DFT results

LaScO3 (space group R-3c) (at 2 GPa) was studied in DFT (LDA), where its volume equals 13 Å³/atom. When LaScO3 (Pnma) at ambient pressure is measured, the volume is 13.31 Å³/atom (diffraction).
AuCuGa2O4 (space group P-6m2) (at 9 GPa) was studied in DFT-PBEsol, where its volume equals 11 Å³/atom.
Within DFT-PBE, orthorhombic potassium strontium vanadium oxide (KSrVO4) (space group Pnma) is found to have a volume of 16 Å³/atom. As measured, it has a volume of 15.30 Å³/atom (diffraction).
rhombohedral BaCdOS (space group R3m) was studied in SevenNet-l3i5+D3(BJ) (machine-learned potential), where its volume equals 21 Å³/atom.
monoclinic SrPSe3 (space group P21/c) (+0.75% biaxial strain in the (001) plane) was studied in PET-MAD-S 1.6 (machine-learned potential), where its volume equals 28 Å³/atom. As measured, unstrained SrPSe3 (P21/c) has a volume of 26.68 Å³/atom (diffraction).
Within BLYP, tetragonal tin zinc sulfide (Sn4ZnS5) (space group I4/mmm) is found to have a volume of 27 Å³/atom.
tetragonal intermetallic NbMoRu6 (space group P4/mmm) was studied in DFT-PBE, where its volume equals 14 Å³/atom.
Within PW91, CsCl-type RuSi (at 6 GPa) is found to have a volume of 12 Å³/atom.
trigonal InGaPSb (space group P3m1) (+1.6% biaxial strain in the (0001) plane) was studied in PET-OMAD-S (machine-learned potential), where its volume equals 27 Å³/atom.
TlSe-type TlInTe2 (space group I4/mcm) (-1% biaxial strain in the (110) plane) was studied in DFT (LDA), where its volume equals 30 Å³/atom. Experimentally, unstrained TlInTe2 (I4/mcm) has a volume of 32.38 Å³/atom (diffraction).
CdZnSe2 (space group P-4m2) was studied in DFT-PBEsol, where its volume equals 25 Å³/atom.
Within PET-OMat-S+D3(BJ) (machine-learned potential), trigonal cadmium mercury telluride (CdHgTe2) (space group P3m1) (+2% biaxial strain in the (0001) plane) is found to have a volume of 36 Å³/atom.
cobalt pentlandite (Co9S8) (+1.5% biaxial strain in the (110) plane) was studied in MACE-MPA-0 (machine-learned potential), where its volume equals 14 Å³/atom. Measurements on unstrained Co9S8 (Fm-3m) find a volume of 14.39 Å³/atom (diffraction).
VNbO4 (space group Pmma) (-3% uniaxial strain along [010]) was studied in DFT-PBE, where its volume equals 18 Å³/atom.
monoclinic intermetallic AuIn2Sn2 (space group C2/c) (+3.6% uniaxial strain along [001]) was studied in DFT (r2SCAN), where its volume equals 25 Å³/atom.
hexagonal TiBNP (space group P-6m2) was studied in DFT (LDA), where its volume equals 12 Å³/atom.
4H-SiC (+0.8% uniaxial strain along [1-100]) was studied in GFN1-xTB (tight binding), where its volume equals 11 Å³/atom. In the lab, unstrained SiC (27-layer polytype, R3m) shows a volume of 10.34 Å³/atom (diffraction).
monoclinic manganese zinc telluride (MnZn2Te3) (space group Cm) was studied in DFT-PBE, where its volume equals 30 Å³/atom.
Within DFT-PBEsol, orthorhombic chromium niobium sulfide (CrNbS4) (space group Cmmm) (+2% uniaxial strain along [001]) is found to have a volume of 18 Å³/atom.
Within DFT-PBE, AlF3 (space group Pm-3m) is found to have a volume of 12 Å³/atom. When AlF3 (R-3c) is measured, the volume is 10.92 Å³/atom (diffraction).
Within PET-OMAD-S (machine-learned potential), trigonal Sn3C2Ge (space group P3m1) is found to have a volume of 20 Å³/atom.
rhombohedral Ga8P3NAs4 (space group R3m) was studied in GFN1-xTB (tight binding), where its volume equals 22 Å³/atom.
RuPtAgAl (space group F-43m) was studied in AM05, where its volume equals 15 Å³/atom.
Within MACE-MPA-0 (machine-learned potential), monoclinic tungsten molybdenum silicide (W3MoSi8) (space group C2/m) (+1.5% biaxial strain in the (001) plane) is found to have a volume of 14 Å³/atom.